Computed values

When Co₆GaSc₃Ti₂ [Immm, #71] is calculated with DFT (r2SCAN) (remark: doubtful), the mean interatomic distance between gallium and its 8 nearest neighbouring atoms is 2.678 Å. We ran DFT (r2SCAN) on ordered Mg₀.₅Zn₀.₅Se₀.₇₅Te₀.₂₅ [Cm, #8] and found that its average electron effective mass is 0.46 mₑ. When Zr2SSe2Te [Cm] is calculated with rVV10, the formation enthalpy is -1.28 eV atom⁻¹. We ran DFT (PBEsol) on BaCuIrNi [R3m, #160] ((0001) in-plane biaxial strain of +1.6%) (remark: without LO-TO splitting) and found that its ω_max(Γ) is 226 1/cm. We ran MACE-MPA-0 (machine-learned potential) on AlCa₂NbO₆ [Fm3̄m, #225] and found that its Poisson's ratio (Hill) is 0.268, its polycrystalline longitudinal elastic wave velocity vl is 8.411 km s⁻¹, its speed of sound (shear waves, polycrystal) is 4.735 km s⁻¹ and its Debye temperature (elastic) is 691.6 K. We ran HSEsol on AlMo [Fd3̄m, #227] (remark: doubtful) and found that its Fermi-surface average of vF is 5.496 10⁵ m/s. When AuHfPtRh [Pmmm, #47] is calculated with hybrid DFT (HSE06), the Debye temperature (elastic) is 328.8 K. We ran DFT (PBEsol) on SrPtCuZn [R3m] and found that its stiffness matrix element C13 is 22.89 GPa, its stiffness matrix element C33 is 93.89 GPa, its stiffness matrix element C44 is 15.25 GPa, its directionally averaged bare plasma frequency is 4.848 eV, its intraband plasma frequency ωp (E ∥ ab) is 5.608 eV and its directionally averaged resistivity–mean free path product is 15.98 10⁻¹⁶ Ω m². When half-Heusler lanthanum platinum bismuthide is calculated with hybrid DFT (HSE06), the calculated band-gap energy is 0.00 eV. When Sn₂YZn [I4/mmm, #139] is calculated with optB88-vdW, the calculated band-gap energy is 0.00 eV. When Mg2SiO4 (Fd-3m) is measured, the volume is 9.36 Å³/atom (diffraction). We ran optB88-vdW on Mg2SiO4 [Fd-3m] and found that its volume per atom is 9.7 Å3/atom. We ran hybrid DFT (HSE06) on CsF₆KPb [P3m1, #156] and found that its calculated band-gap energy is 5.65 eV. When As2STeSe [P2/m] is calculated with optB86b-vdW, the calculated band-gap energy is 0.40 eV. We ran HSEsol on ordered Cd₀.₂₅Hg₀.₇₅S₀.₇₅Te₀.₂₅ [Pmn2₁, #31] and found that its calculated band-gap energy is 0.64 eV. We ran DFT (PBEsol) on scheelite strontium tungstate [I4₁/a, #88] (+1.6% axial strain in the [110] direction) and found that its E_strain is 1.043 meV/atom and its uniaxial stress (+ tensile, − compressive) is 1.430 GPa. We ran DFT (r2SCAN) on NbSc₄Si₄V₃ [I4̄2m, #121] and found that its cell parameter a is 5.320 Å, its c is 14.49 Å, its ρ_calc is 4.356 g/cm3 and its mean NN distance is 2.631 Å. When O₄PdSr₂ [Cmmm, #65] is calculated with DFT-LDA (remark: doubtful), the average ε∞ is 4.800 and the long-wavelength index of refraction (isotropic average) is 2.191. We ran DFT (PBEsol) on NbSe₄Zr [I4̄m2, #119] (-1.5% axial strain along [001] at fixed cross-section) and found that its electrical resistivity at 300 K is 121.3 μΩ-cm. We ran PBEsol+D3 on As₄In₇P₃ [R3m, #160] (remark: doubtful: it includes the strain energy of another functional's geometry) and found that its formation enthalpy is -0.20 eV atom⁻¹. We ran HLE17 on Ca4SiGe [R-3m] and found that its average electron effective mass is 0.64 mₑ. We ran optB88-vdW on CoSi (cobalt monosilicide) [Pnma, #62] ((001) in-plane biaxial strain of -2.4%) and found that its D(E) averaged from about 0.2 eV below to about 0.2 eV above EF is 0.507 states/eV per atom, its E_strain is 13.58 meV/atom and its mean biaxial stress (tension positive) is -8.204 GPa. We ran r2SCAN0 on Ag₃In₂ScTe₆ [C2, #5] and found that its volume per atom is 33.7 Å3/atom. We ran OFR2 on Ga2AlPSb2 [I-4m2] and found that its D(E) averaged from about 0.2 eV below to about 0.2 eV above EF is 0.370 states/eV per atom. We ran DFT (PBEsol) on Ag₂CdGeS₂Te₂ [Fmm2, #42] (remark: without LO-TO splitting) and found that its ω_max(Γ) is 313 1/cm. We ran DFT (PBEsol) on ZnGeO₃ (zinc metagermanate) [Amm2, #38] (+3% axial strain along [010] at fixed cross-section) and found that its calculated band-gap energy is 1.34 eV. When FeO₃Sc [Amm2, #38] is calculated with DFT (PBEsol) (remark: not the ground state), the polycrystalline longitudinal elastic wave velocity vl is 6.512 km s⁻¹, the speed of sound (shear waves, polycrystal) is 3.318 km s⁻¹ and the Debye temperature (elastic) is 479.0 K. When Rb4HgP2 [R-3m] is calculated with r2SCAN+SOC, the formation enthalpy is -0.49 eV atom⁻¹. We ran DFT (PBEsol) on MgSc2GeO6 [R3] and found that its bulk modulus B is 167 GPa. When N₆Ru₃Ta₂V [P6̄m2, #187] (in the Ta₂Nb₃VN₆ lattice) is calculated with PBEsol+DMFT, the max. long-lived d moment (PM state) is 0.221 Bohr magnetons, the largest equal-time local magnetic moment of any d shell is 1.681 Bohr magnetons and the quasi-particle mass in units of the bare band mass is 1.189. We ran DFT (r2SCAN) on PbGe3Si [Imm2] (+3% uniaxial strain along [010]) and found that its volume per atom is 25.8 Å3/atom. We ran r2SCAN+SOC on InHgBi2P2 [Pm] and found that its volume per atom is 25.6 Å3/atom. When GeInSbSe₄ [R3m, #160] (shear strain of +2.25% between the [112̄0] and [0001] directions) is calculated with optB88-vdW, the E_strain is 0.734 meV/atom and the shear component of the stress tensor is 0.395 GPa.